DFT results

1. Y3BiS6 [P21/m]: DFT-r2SCAN average net Bader charge per Y atom 2.04 e, average net Bader charge per Bi atom 1.43 e, average net Bader charge per S atom -1.26 e
2. manganese gallium sulfide (MnGa2S4) [Pm]: DFT-r2SCAN separation of the two highest valence bands in the VBM spin channel 0.76 eV
3. Zr2NiAl5 [Pbam]: DFT-r2SCAN (remark: metallic, and in good metals electrons carry most of the heat) B/G 1.40, longitudinal sound velocity 7.02 km s⁻¹, transverse speed of sound 4.24 km s⁻¹, mean sound velocity vm 4.69 km s⁻¹, characteristic Debye temperature Θ 550 K, minimum lattice thermal conductivity κ_min 1.3 W/m·K
4. Mg3Ni4P4 [Immm]: DFT-r2SCAN density of states at the Fermi energy 0.40 per eV per atom
5. C4H10Cl4O2W [Cc]: r2SCAN+rVV10 modulus of rigidity (G) 5.5 GPa, E-modulus 14.3 GPa, Poisson's coefficient ν 0.30, mass density 2.66 g/cc, incompressibility K 11.8 GPa, A^U 0.52
6. CaFe2SiC [Cmcm]: DFT-r2SCAN E_f -0.2 eV per atom
7. LiBaAlBi2 [I-4m2]: r2SCAN with spin–orbit coupling r²SCAN bandgap including SOC 0.00 eV
8. KFe2(PO4)2 [P21/c]: r2SCAN+U hull distance 0.0 meV per atom, mass density 3.45 g/cc
9. Hf2PdPt5 [Pbam]: DFT-r2SCAN 400–700 nm absorption cross section per volume of a sphere in water in the small-particle limit 6.5 μm²/μm³, 700–1350 nm absorption cross section per volume of a sphere in water in the small-particle limit 1.2 μm²/μm³
10. CaMgZn2O4 [I-42m]: DFT-r2SCAN hole eff. mass (ab plane) 2.6 m0, c-axis hole mass mh,c 1.9 m0
11. CsH5I2O6F4 [P21/c]: DFT-r2SCAN VB1–VB2 splitting 0.00 eV
12. Pt4Cu2In2B [I4/mmm]: DFT-r2SCAN unsigned quadrupole coupling constant (QCC) of In 92.4 MHz, highest NQR transition frequency for In 15.4 MHz, electric field gradient Vzz at B 1.33 ×10²¹ V/m², electric field gradient asymmetry η at the boron nucleus 0.00, unsigned quadrupole coupling constant (QCC) of B 1.30 MHz, highest NQR transition frequency for B 0.652 MHz
13. GdCo2Si2 [I4/mmm]: DFT-r2SCAN stiffness matrix element C11 274 GPa, stiffness matrix element C12 101 GPa, stiffness matrix element C13 95.4 GPa, stiffness matrix element C33 233 GPa, stiffness matrix element C44 125 GPa, stiffness matrix element C66 130 GPa
14. tetragonal potassium metaniobate: DFT-r2SCAN E_f -2.8 eV per atom [expt.: KNbO3 (orthorhombic perovskite, Amm2): formation enthalpy = -1336 kJ/mol (powder, 298 K, oxide melt solution calorimetry with thermochemical cycle)]
15. Ba2Sb2Se5 [P21]: r2SCAN+rVV10 m*_DOS (electrons) 1.6 m0, effective density of states in the conduction band at 300 K 5.3e+19 cm^-3, spacing of the two lowest CBs 0.00 eV, effective mass of holes 1.7 m0, hole DOS mass mdh 2.0 m0, VB effective density of states at 300 K 7.1e+19 cm^-3
16. FeRh9Ir2 [P4/mmm]: r2SCAN with spin–orbit coupling magnetocrystalline anisotropy constant 0.65 MJ/m³, MCA energy 0.67 meV per magnetic atom
17. InAl(BO3)2 [R-3]: r2SCAN shifted to the HSE06 gap RI at 589 nm (polarization ⊥ c) 1.80, index of refraction along c at a wavelength of 589 nm 1.73
18. LaAlIrO6 [P-31c]: DFT-r2SCAN net magnetization 0.0 μB per atom
19. La2CoPdO6 [P21/c]: r2SCAN+U shifted to the HSE06 gap refractive index at 589 nm for light polarized at 8° to a 2.98, refractive index n along [010] at λ = 589 nm 3.04, 589 nm index of refraction with vibration direction nearly normal to (001) 3.04
20. TaCoIrZn [F-43m]: DFT-r2SCAN 3d-projected electron count per Zn site in the occupied bands 9.9, DOS-weighted average of E − EF over occupied Zn 3d states -7.41 eV
21. TlAgTe3 [C2/c]: r2SCAN+rVV10 shifted to the HSE06 gap computed absorption onset relative to the band gap 0.32 eV, direct-transition absorption onset at α = 10 × 10⁴ cm⁻¹ 1.37 eV, α at 589 nm (direct transitions only) 54 per μm, η_max of an ideal 0.5 μm thick solar cell (direct transitions only) 22.2 %
22. TlP2 [P21/c]: r2SCAN+rVV10 m*_DOS (electrons) 0.80 m0, effective density of states in the conduction band at 300 K 1.8e+19 cm^-3, spacing of the two lowest CBs 1.03 eV, effective mass of holes 0.33 m0, hole DOS mass mdh 0.79 m0, VB effective density of states at 300 K 1.7e+19 cm^-3
23. BaMgPdSn2 [P4/nmm]: DFT-r2SCAN bulk modulus B 56 GPa
24. FrAcS2 [R-3m]: DFT-HSE06 computed minimum direct energy gap 3.61 eV, computed energy gap including spin-orbit interaction 3.42 eV, computed minimum vertical band gap in the presence of SOC 3.42 eV